Ba2NiOsO6 (P-3m1): calculated and measured properties

Volume: calculated: r²SCAN+U 13.41 Å³/atom; r²SCAN 13.32 Å³/atom; PBE+U 13.77 Å³/atom | expt.: 13.36 Å³/atom (diffraction)
Lattice constant a: calculated: PBE+U 5.789 Å | expt.: 5.735 Å (diffraction)
Net moment: calculated: PBE+U 0.4 μB/atom; r²SCAN 0.4 μB/atom; r²SCAN+U 0.009 μB/atom | expt.: 0.071 μB (saturation moment per atom, powder, 5 K, SQUID isothermal magnetization)